Calculated properties

Sc₂SeS₂ (Fdd2, No. 43) was studied in r2SCAN, where its volume per atom equals 22 A^3/atom.
Within PBEsol, Zr₂TiCo₆Ge₃ (Immm, No. 71) is found to have a volume per atom of 13 A^3/atom.
Within EAM (force field), Zr₂MoAu (Fm-3m, No. 225) ((001) plane strained biaxially by +1%) is found to have a volume per atom of 20 A^3/atom.
Within PET-MAD-S 1.6 (machine-learned potential), Na₂ScInBr₆ (R3, No. 146) is found to have a volume per atom of 32 A^3/atom.
GaB₂N₂P (P3m1, No. 156) was studied in LDA, where its volume per atom equals 10 A^3/atom.
lutetium nickel borocarbide (I4/mmm, No. 139) was studied in SCAN+rVV10, where its volume per atom equals 10 A^3/atom.
Pd₈Ag (I4/mmm, No. 139) was studied in PBEsol, where its volume per atom equals 15 A^3/atom.
Within MACE-MPA-0 (machine-learned potential), La₄ZrPb₃O₄ (I4mm, No. 107) is found to have a volume per atom of 24 A^3/atom.
Within MACE-MPA-0 (machine-learned potential), CaY₂Ag₂Au (I4mm, No. 107) is found to have a volume per atom of 24 A^3/atom.
Within HSE06, ZnCdAl4O8 (C2/m) is found to have a volume per atom of 10 A^3/atom.
NbCoPdSi₂ (I-4m2, No. 119) was studied in PBEsol, where its volume per atom equals 14 A^3/atom.
Within HSE06, AgCuBr₆ (P312, No. 149) is found to have a volume per atom of 26 A^3/atom.
Within PBEsol+D3(BJ), MgZn₂CdS₂Se₂ (Pm, No. 6) is found to have a volume per atom of 22 A^3/atom.
Within r2SCAN, SrAg₂GaSn (I4mm, No. 107) is found to have a volume per atom of 24 A^3/atom.
Within BEEF-vdW, MgNbVO2F8 (Cm) is found to have a volume per atom of 16 A^3/atom.
Mg₄TaNbN₆ (Cm, No. 8) (at 7.5 GPa) was studied in r2SCAN, where its volume per atom equals 12 A^3/atom.
Be₃CdSe₂Te₂ (R3m, No. 160) was studied in HSE06, where its volume per atom equals 22 A^3/atom.
HgIn₄P₄Se (R3m, No. 160) was studied in PET-OMat-S (machine-learned potential), where its volume per atom equals 27 A^3/atom.
Within PET-OMat-S (machine-learned potential), Ga₅Sb₃Te₃ (Pmm2, No. 25) is found to have a volume per atom of 32 A^3/atom.
Within HSE06, Zn₂Cd₂STe₃ (C2, No. 5) is found to have a volume per atom of 29 A^3/atom.
Within r2SCAN, TaVPt₆ (Cmmm, No. 65) ((001) plane strained biaxially by +0.8%) is found to have a volume per atom of 15 A^3/atom.
stannite Cu₂HgGeS₄ ((110) plane strained biaxially by -1%) was studied in HSE06, where its volume per atom equals 20 A^3/atom. Experiment gives unstrained Cu2HgGeS4 (I-42m) a volume of 19.84 Å³/atom (diffraction).
Mg₃Ir₂RhSi₃ (P-62m, No. 189) was studied in r2SCAN+SOC, where its volume per atom equals 15 A^3/atom.
Ge₂BiSbTe₅ (Cm, No. 8) was studied in r2SCAN, where its volume per atom equals 33 A^3/atom.
Mg₂ZnCdSn₂O₈ (Imm2, No. 44) was studied in SevenNet-l3i5 (machine-learned potential), where its volume per atom equals 13 A^3/atom.
Ba₃SiSe₄O (R3m, No. 160) was studied in MACE-MPA-0 (machine-learned potential), where its volume per atom equals 31 A^3/atom.
magnesium thiogallate (P-42m, No. 111) was studied in PBEsol, where its volume per atom equals 22 A^3/atom. When MgGa2S4 (C2/c) is measured, the volume is 20.81 Å³/atom (diffraction).
Hf₂ZrCN (R3m, No. 160) was studied in r2SCAN, where its volume per atom equals 15 A^3/atom.
ScGaAl₂N₄ (R3m, No. 160) ((0001) plane strained biaxially by +2.25%) was studied in PBEsol, where its volume per atom equals 12 A^3/atom.
Within AM05, Pt2CuGa (P4/mmm) is found to have a volume per atom of 14 A^3/atom.
Ta2Ti2MoP5 (P-6m2) was studied in PET-OMat-S (machine-learned potential), where its volume per atom equals 15 A^3/atom.
Mg4SbAs7 (P1) was studied in PET-OMat-S (machine-learned potential), where its volume per atom equals 29 A^3/atom.